Calculations on D019 Ti$_{3}$In [P6$_{3}$/mmc] with r2SCAN meta-GGA yield an energy of formation of -0.18 eV per atom. Calculations on Na2ZnGe [Cmcm] with r2SCAN meta-GGA yield an energy of formation of -0.21 eV per atom. Calculations on PbGa$_{4}$O$_{7}$ [Pmn2$_{1}$] with r2SCAN meta-GGA yield an energy of formation of -1.90 eV per atom. With r²SCAN+rVV10, we obtain for Cs4CrSe4 [P42/nmc] an energy of formation of -1.20 eV per atom. Calculations on BaMnGeS$_{4}$ [Fdd2] with r²SCAN+rVV10 yield an energy of formation of -1.29 eV per atom. With r2SCAN meta-GGA, we obtain for BaMgF$_{4}$ [Cmc2$_{1}$] an energy of formation of -4.02 eV per atom. Calculations on MgZr$_{3}$Fe$_{8}$ [R3m] with r2SCAN meta-GGA yield an energy of formation of -0.13 eV per atom. In experiments on Mg4Nb2O9 (P-3c1), the formation enthalpy is -4424 kJ/mol (powder, DSC heat of reaction of MgO with Nb2O5). With r2SCAN meta-GGA, we obtain for corundum-type Mg$_{4}$Nb$_{2}$O$_{9}$ an energy of formation of -3.00 eV per atom. Experimentally, CaAl2O4 (P21/c) has a formation enthalpy of -2320 kJ/mol (298 K, thermochemical tables). With r2SCAN meta-GGA, we obtain for CaAl$_{2}$O$_{4}$ [P6$_{3}$22] an energy of formation of -3.20 eV per atom. Calculations on Li$_{2}$CdO$_{2}$ [P$\bar{3}$m1] with r2SCAN meta-GGA yield an energy of formation of -1.69 eV per atom. Calculations on Zr$_{5}$Se$_{8}$ [Cm] with r²SCAN+rVV10 yield an energy of formation of -1.51 eV per atom. Calculations on SrNiO3 [Pm-3m] with r2SCAN meta-GGA yield an energy of formation of -1.74 eV per atom. Calculations on Sr2InN [Cmcm] with r2SCAN meta-GGA yield an energy of formation of -0.65 eV per atom. Calculations on Hg$_{3}$Te$_{2}$S [P3m1] with r²SCAN+rVV10 yield an energy of formation of -0.14 eV per atom. Calculations on LiAlGeS$_{4}$ [I$\bar{4}$] with r2SCAN meta-GGA yield an energy of formation of -1.01 eV per atom. Calculations on RbSrCl₃ [R3̄] with r2SCAN meta-GGA yield an energy of formation of -2.59 eV per atom. Calculations on Ca$_{2}$BiO$_{2}$(AsO$_{4}$) [Cmc2$_{1}$] with r²SCANh yield an energy of formation of -2.30 eV per atom. With r2SCAN meta-GGA, we obtain for TbPtCdIn$_{4}$ [P4/mmm] an energy of formation of -0.56 eV per atom. Calculations on La$_{2}$Te$_{5}$ [Cmcm] with r²SCAN+rVV10 yield an energy of formation of -1.42 eV per atom. With r2SCAN meta-GGA, we obtain for weberite-type Na$_{2}$Te$_{2}$O$_{7}$ an energy of formation of -1.41 eV per atom. With r2SCAN meta-GGA, we obtain for Fe4O5 [Cmcm] an energy of formation of -1.50 eV per atom. Calculations on Ca$_{2}$P$_{2}$S$_{6}$ [P2$_{1}$/c] with r2SCAN meta-GGA yield an energy of formation of -1.25 eV per atom. With r²SCANh, we obtain for Cs$_{2}$VF$_{5}$ [Pnma] an energy of formation of -3.33 eV per atom. With r2SCAN meta-GGA, we obtain for CoRh$_{2}$ [Cm] an energy of formation of 0.02 eV per atom.